Computed values

Q: What does HSE12 give for Au<sub>5</sub>Sn in P2/m (remark: doubtful)?
A: The volume is 18.4 Å³ per atom.
As measured, Au5Sn (R32) has a volume of 17.88 Å³/atom (diffraction).

Task: estimate the r²SCAN result for C14 Laves phase TaCo<sub>2</sub> (+3.6% biaxial strain in the (10-10) plane, other dimensions held).
Answer: density of states within about 0.4 eV of the Fermi level 1.456 states/eV per atom, energy relative to the unstrained cell 55.78 meV/atom and mean in-plane stress, positive in tension 18.59 GPa

Q: What does MACE-MPA-0 (machine-learned potential) give for LiHf3O6 in Cm?
A: The formation energy is -3.36 eV per atom.

Task: estimate the mBJ result for scheelite SrWO4 in I41/a.
Answer: mean electron effective mass 4.00 electron masses

Task: estimate the PET-OMAD-S (machine-learned potential) result for SnPTe<sub>3</sub> in Pm (Pm order with 50% unlike pairs).
Answer: energy relative to the P21/m order 11.25 meV/atom

Task: estimate the PBEsol result for Rb2PbHfSe4 in P2/m.
Answer: formation energy -1.11 eV per atom

Q: What does MS2 give for CdGeGa2O5 in P3m1, #156 (remark: doubtful: it includes the strain energy of another functional's geometry)?
A: The formation energy is -1.26 eV per atom.

Task: estimate the r²SCAN+SOC result for CoNi<sub>2</sub>Si<sub>3</sub> in P4/mmm.
Answer: density of states within about 0.2 eV of the Fermi level 0.381 states/eV per atom

Task: estimate the r²SCAN result for Ta<sub>2</sub>Cr in I4/mmm.
Answer: elastic constant C13 160.9 GPa, elastic constant C33 331.7 GPa, Poisson's ratio (Hill average) 0.423, longitudinal speed of sound in a polycrystal 4.285 km/s, transverse speed of sound in a polycrystal 1.568 km/s and elastic Debye temperature 211.2 K

Q: What does MN15-L give for L12 TiAl<sub>3</sub> in Pm-3m (-0.75% biaxial strain in the (001) plane)?
A: The density of states within about 0.2 eV of the Fermi level is 0.531 states/eV per atom and the mean Fermi velocity is 5.525 10⁵ m/s.

Q: What does LDA give for Cs<sub>2</sub>Cu<sub>2</sub>CrTe<sub>4</sub> in C2/m?
A: The density of states within about 0.2 eV of the Fermi level is 0.390 states/eV per atom, the spin polarisation near the Fermi level is 17.61 % and the largest spin moment on one atom is 3.329 μB.

Task: estimate the HSE06 result for Ti2TaMoNi2 in P4mm.
Answer: calculated band gap 0.00 eV

Q: What does SevenNet-l3i5 (machine-learned potential) give for Ir<sub>2</sub>Pd<sub>2</sub>CoNi<sub>3</sub>Si<sub>4</sub> in Fmm2 (+1.5% shear strain between [010] and [100])?
A: The energy relative to the unstrained cell is 0.832 meV/atom and the shear stress is 1.388 GPa.

Q: What does PBEsol give for Cu<sub>3</sub>Co<sub>4</sub>Ru in Cm?
A: The volume is 11.2 Å³ per atom.

Q: What does PBEsol give for Ga<sub>2</sub>SeTe<sub>2</sub> in Imm2 (+2.25% uniaxial strain along [100])?
A: The volume is 29.2 Å³ per atom.

Task: estimate the vdW-DF-C09 result for RbAuF<sub>6</sub> in R-3.
Answer: formation energy -1.59 eV per atom